Calculated properties

Compound & Symmetry & Case & expt. & Functional & Result \\
\hline
Cs$_2$MnSnCl$_6$ & Fm$\bar{3}$m & - & - & r2SCAN+U & volume per atom 30.5 Å³/atom \\
KAg$_2$TaS$_4$ & I$\bar{4}$2m & - & - & HSE06 & computed minimum direct band gap 1.79 eV \\
K$_2$OsO$_4$ (potassium osmate(VI)) & P$\bar{6}$2m & - & - & HSE06 & volume per atom 16.4 Å³/atom \\
Mn3CrO8 & P2/m & element: Li & - & r2SCAN+U & mean binding energy of lithium atoms occupying interstitial voids 3.86 eV atom⁻¹; average Li intercalation voltage 3.86 V; volume expansion upon Li insertion 12.9 %; inserted Li per f.u. 2; energy of the Li-filled structure relative to competing phases 33 meV/atom \\
Zr$_3$V$_2$Ir$_{15}$ & P4/mmm & - & - & PBE & ΔH$_f$ -0.64 eV atom⁻¹ \\
Li2ZnSnSe4 & Pc & - & - & r2SCAN+rVV10 & ΔH$_f$ -0.93 eV atom⁻¹ \\
TlCu$_2$O$_4$ & I4$_1$/a & - & - & PBE & ΔH$_f$ -0.56 eV atom⁻¹ \\
TlSnS2 & C2/m & - & - & r2SCAN & computed E$_g$ 0.00 eV \\
Cs2NaLuF6 & Fm-3m & - & - & r2SCAN & volume per atom 18.0 Å³/atom \\
Mn2Ir4AlGe & P4/mmm & - & - & r2SCAN & magnetic moment 1.14 μB per atom \\
Rb$_2$NbBr$_6$Cl & Fd$\bar{3}$m & - & - & HSE06 & computed E$_g$ 2.46 eV \\
ThNiSn & P6$_3$mc & - & ThNiSn (F-43m): volume = 23.31 Å³/atom (diffraction) & r2SCAN & volume per atom 22.8 Å³/atom \\